First-principles data

NbTaN2 in P-6m2 was studied in MACE-MPA-0 (machine-learned potential) (remark: without LO-TO splitting), where its ω_max(Γ) equals 629 cm⁻¹. Within DFT-PBEsol, SnGe2Si3N8 in Pm (+3.6% biaxial strain in the (001) plane, other dimensions held) is found to have an average nearest-neighbor distance of 1.813 Å, a shortest Si–neighbor distance in the first coordination shell of 1.773 Å and a longest center-to-vertex distance in the Si coordination polyhedron of 1.862 Å. Within PET-OMat-S (machine-learned potential), Ga2AsBi in P-4m2 (at 2 GPa) is found to have a mean atomic volume of 22 Å^3/atom. Within PET-OMat-S (machine-learned potential), RuCoNiAl6 in Imm2 is found to have a bulk modulus of 116 GPa. SnSiGeO6 in P1 (-1.5% biaxial strain in the (001) plane) was studied in DFT-r2SCAN, where its longest center-to-vertex distance in the Ge coordination polyhedron equals 1.752 Å and its out-of-plane strain normal to (001) equals 0.721 %. Within DFT-PBE, a 2D form of GeSe2 (germanium diselenide) is found to have an average nearest-neighbor distance of 2.587 Å, a separation of the outermost nuclei along the surface normal of 3.038 Å, a lattice parameter along the a axis of 3.628 Å and a Ge-site bond length averaged over the 6 nearest neighbours of 2.587 Å. LaY2LuO6 in Cm (-0.75% biaxial strain in the (100) plane) was studied in MACE-MPA-0 (machine-learned potential), where its E(ε) − E(0) equals 1.359 meV per atom and its half-trace of the in-plane stress tensor (compression negative) equals -2.005 GPa. Within PBE+D2, LiMnC2O6 in R32 is found to have a net spin moment of 0.4 Bohr magnetons per atom. Within EAM (force field), TaW5Mo2 in Pm (remark: without LO-TO splitting) is found to have an ω_max(Γ) of 256 cm⁻¹. Within DFT-PBEsol, RhCo in P3m1 is found to have a net spin moment of 0.9 Bohr magnetons per atom. SnGe2Te3 in I4/mmm was studied in DFT-r2SCAN (remark: doubtful: it includes the strain energy of another functional's geometry), where its formation energy per atom equals -0.1 eV per atom. Within DFT-r2SCAN, AuSi2N3 in Cmc21 (+2.4% biaxial strain in the (100) plane) (remark: doubtful) is found to have a hole effective mass m_h* harmonically averaged over directions of 1.018 mₑ. Within DFT-PBE, RuNb2N3 in P-3m1 is found to have a formation energy per atom of -0.4 eV per atom. Within Stillinger-Weber (force field), ordered HgS0.6Se0.4 in R3m is found to have a mean atomic volume of 26 Å^3/atom. Within PBE+D3(BJ), Mg2Cd2ZnHgTe6 in C2 (+1% biaxial strain in the (100) plane) is found to have a hole effective mass m_h* harmonically averaged over directions of 0.163 mₑ. GeSi2N4 in Pm (+3% uniaxial strain along [100], other dimensions held) was studied in DFT-PBEsol, where its average electron effective mass equals 0.40 mₑ. InGaAlSb3 in P3m1 (+2% uniaxial strain along [1-100], other dimensions held) was studied in DFT-PBEsol, where its computed energy gap equals 0.0 eV. MgCd2ZnS4 in P3m1 was studied in PET-MAD-S 1.6 (machine-learned potential), where its formation energy per atom equals -1.1 eV per atom. TiSiO4 (titanium orthosilicate) in Imm2 (at 7.5 GPa) was studied in DFT (LDA), where its average electron effective mass equals 2.80 mₑ. ordered MoS1.25Se0.75 in Pm (Pm order with 25% unlike pairs) was studied in r2SCAN+rVV10 (remark: doubtful: it includes the strain energy of another functional's geometry), where its relative energy vs. the Pm ordering with 50% heteroatomic pairs equals 4.669 meV per atom. Within PBE+U, CrVO4-type PVO4 in Cmcm is found to have a lattice parameter along the a axis of 5.293 Å, a lattice constant b of 7.941 Å and a c-axis lattice parameter of 6.449 Å. In the lab, it shows a = 5.232, b = 7.774, c = 6.285 Å (diffraction, on the paper's own axes). Within PET-OMAD-S (machine-learned potential), ZrTaSi4 in F222 is found to have a shear modulus (VRH average) of 106.5 GPa and a Young's modulus E in the Hill approximation of 258.1 GPa. ZrVP in Pnma (-0.5% biaxial strain in the (100) plane) was studied in SevenNet-l3i5 (machine-learned potential), where its mean atomic volume equals 15 Å^3/atom. As measured, unstrained ZrVP (Pnma) has a volume of 15.39 Å³/atom (diffraction). Within rSCAN, Pb2ZrSnO6 in Fm-3m is found to have a mean atomic volume of 14 Å^3/atom.